Calculated properties

DFT-PBE gives the (11-20) surface of hexagonal titanium tungsten nitride TiWN<sub>2</sub> (space group P-6m2) (thickness t = 5.7 Å) (remark: doubtful: it includes the strain energy of another functional's geometry) a surface energy σ of 2.89 J m⁻². DFT-r2SCAN predicts that silicon-site antimony (Sb<sub>Si</sub>) in α-SrSi<sub>2</sub> (1-in-16 replacement) (remark: doubtful: it includes the strain energy of another functional's geometry) has a substitution energy of 0.35 eV. HSE06@PBE predicts that the (11-20) surface of trigonal ordered CdS<sub>0.5</sub>Se<sub>0.5</sub> (space group P3m1) (thickness t = 8.6 Å) has a theoretical E<sub>gap</sub> of 2.46 eV. PW91 predicts that the neutral hafnium self-interstitial (Hf<sub>i</sub>) in rhombohedral Hf-Ir-Ag-Sn compound Hf<sub>2</sub>IrAgSn<sub>2</sub> (space group R3m) (24-atom supercell, referenced to the pure elements) (remark: doubtful: it includes the strain energy of another functional's geometry) has a defect formation enthalpy ΔH<sub>f</sub> of 2.90 eV. DFT-PBE predicts that the (11-20) surface of InGaAsSb (space group P3m1) (6.6 Å film) has an ionization potential (IP) of 5.04 eV. DFT-PBEsol predicts that Li2HOI (space group Pnma) has an atomic volume of 18.7 Å^3/atom. When it is measured, the volume is 19.12 Å³/atom (diffraction). MS2 gives silicon-site antimony (Sb<sub>Si</sub>) in γ-Ni<sub>2</sub>SiO<sub>4</sub> (1-in-4 replacement) a total spin magnetic moment of the cell of 15.04 Bohr magnetons and a maximum local spin moment of 1.657 Bohr magnetons. DFT-PBE predicts that the (0001) surface of α-quartz SiO2 (space group P3221) (14.7 Å film) has an ionization potential (IP) of 8.40 eV. In experiments on SiO2 (amorphous), the ionisation energy is 9.4 eV. r2SCAN+D3(BJ) gives monoclinic Sb<sub>4</sub>S<sub>3</sub>Te<sub>2</sub>Se (space group Pm) an average electron effective mass of 0.27 mₑ. DFT-PBEsol gives the (11-20) surface of Zn2SSe (space group R3m) (7.8 Å film) a surface energy σ of 0.43 J m⁻². DFT-PBEsol predicts that Fe substituting for Co (site 1 of 2) in Co3NiSi8 (space group Cmmm) (1 in 6) has an a-axis length of 7.533 Å, a cell length b of 10.65 Å, a lattice parameter c of 3.764 Å, a mean dopant-site bond length (CN = 8) of 2.292 Å and a relative change in volume per atom of 0.179 %. PBE+D3(BJ) predicts that a neutral hafnium vacancy defect (v<sub>Hf</sub>) in trigonal HfSTe (space group P3m1) (supercell of 27 atoms) has a D(E) averaged from about 0.4 eV below to about 0.4 eV above E<sub>F</sub> of 0.274 states/eV per atom. DFT-PBEsol gives rhombohedral ZnCdTi2O6 (space group R3) a G<sub>Hill</sub> of 53.72 GPa, an E<sub>VRH</sub> of 145.9 GPa, a highest Γ-point phonon frequency of the simulation cell of 692.3 cm-1, a mixing energy relative to ZnTiO<sub>3</sub> and CdTiO<sub>3</sub> in the R-3 structure of 9.556 meV per atom, a polycrystalline Poisson's ratio ν (Hill average) of 0.358 and a speed of sound (longitudinal, polycrystalline) of 6.600 km s⁻¹. DFT-PBEsol predicts that orthorhombic ordered InP<sub>0.5</sub>As<sub>0.5</sub> (space group Pmn2<sub>1</sub>) has a compression modulus of 60 GPa. DFT-HSE06 predicts that the (0 1 0) surface of monoclinic ordered Sn<sub>0.5</sub>Ge<sub>0.5</sub>Te (space group Cm) (thickness t = 6.4 Å) has a CBM depth below vacuum of 4.10 eV. DFT-r2SCAN gives a neutral silicon vacancy defect (v<sub>Si</sub>) (next to 1 Ge and 3 Sn) in trigonal ordered Si<sub>0.5</sub>Ge<sub>0.25</sub>Sn<sub>0.25</sub> (space group P3m1) (supercell of 36 atoms) a mean radial shift ⟨Δr⟩ of the defect's first neighbours (negative if inward) of -0.293 Å and a maximum host-atom displacement Δr<sub>max</sub> of 0.367 Å. RPBE predicts that cubic Ge<sub>3</sub>As<sub>4</sub> (space group P-43m) has a speed of sound (longitudinal, polycrystalline) of 3.989 km s⁻¹, a polycrystalline transverse sound velocity of 2.337 km s⁻¹ and a Debye temperature Θ<sub>D</sub> from the average sound velocity of 264.2 K. DFT-PBEsol gives the (100) surface of FeNiSi2 (space group P21) (13.4 Å film) (remark: doubtful) a vacuum work function of 4.69 eV. PBE+D3(BJ) predicts that a two-dimensional structure of rhombohedral ZnIn<sub>2</sub>S<sub>4</sub> (space group R3m) (2 ML) has an energy of cleavage of 0.67 J m⁻². RPBE predicts that the (1 0 0) surface of D022 TaAl<sub>3</sub> (space group I4/mmm) (thickness t = 11.5 Å) has a vacuum work function of 4.01 eV. In experiments on TaAl3 (phase not stated), the work function is 3 eV (1500 K, approximate). DFT-PBEsol gives a neutral tin vacancy defect (v<sub>Sn</sub>) in a sheet of tin platinum selenide SnPtSe<sub>4</sub> (-2% in-plane biaxial strain, 36-atom supercell) a theoretical E<sub>gap</sub> (HOMO-LUMO) of 0.095 eV. DFT-PBE predicts that hexagonal La-Y compound LaY (space group P6<sub>3</sub>/mmc) has a theoretical E<sub>gap</sub> of 0.00 eV. In experiments on LaY (phase not stated), the band gap is 0 eV (a metal, no gap). MACE-MPA-0+D3(BJ) (machine-learned potential) gives a neutral oxygen vacancy defect (v<sub>O</sub>) (site 2 of 3) in orthorhombic cadmium zinc oxide CdZn<sub>2</sub>O<sub>3</sub> (space group Cmc2<sub>1</sub>) (24-atom supercell, referenced to the pure elements) a defect formation enthalpy ΔH<sub>f</sub> of 3.51 eV. optB88-vdW predicts that rhombohedral CrCl<sub>3</sub> has a maximum local spin moment of 2.938 Bohr magnetons. In the lab, it shows an ordered moment of 2.86 μB (single crystal, for Cr, 5.5 K, single-crystal neutron diffraction). HSEsol predicts that Mo2SSe3 (space group Pmn21) has a theoretical direct gap E<sub>g</sub>,dir of 1.717 eV. DFT-PBEsol predicts that GaVSe4 (space group I-4) has a compression modulus of 21 GPa. DFT-PBE predicts that a two-dimensional structure of zirconium sulfide ZrS<sub>2</sub> has an ionization potential (IP) of 6.31 eV. PET-OMAD-S (machine-learned potential) predicts that tetragonal Ru-Pd compound RuPd (space group P4/mmm) has a G<sub>Hill</sub> of 127.7 GPa, an E<sub>VRH</sub> of 329.5 GPa, a mixing energy relative to Pd and Ru in the Fm-3m structure of 227.4 meV per atom, a polycrystalline Poisson's ratio ν (Hill average) of 0.290, a speed of sound (longitudinal, polycrystalline) of 5.905 km s⁻¹ and a polycrystalline transverse sound velocity of 3.209 km s⁻¹. DFT-PBE predicts that cubic ordered LiBr<sub>0.75</sub>Cl<sub>0.25</sub> (space group Pm-3m) has a compression modulus of 28 GPa. DFT-PBEsol predicts that a (11-20)-oriented film of Co-Pd-Ni compound CoPdNi (roughly 8 Å in thickness, outermost Pd sites occupied by In) has a D(E) averaged from about 0.2 eV below to about 0.2 eV above E<sub>F</sub> of 1.239 states/eV per atom, a degree of spin polarisation around E<sub>F</sub> of -65.39 % and a maximum local spin moment of 1.847 Bohr magnetons. DFT-PBE predicts that carbon-site phosphorus (P<sub>C</sub>) (site 2 of 2) in trigonal Zr<sub>2</sub>CN (space group P-3m1) (1-in-9 replacement) has a substitution energy of 0.41 eV. rev-vdW-DF2 predicts that a two-dimensional structure of monoclinic WMoSeTe<sub>3</sub> (space group C2/m) (2 ML) has a CBM depth below vacuum of 3.87 eV.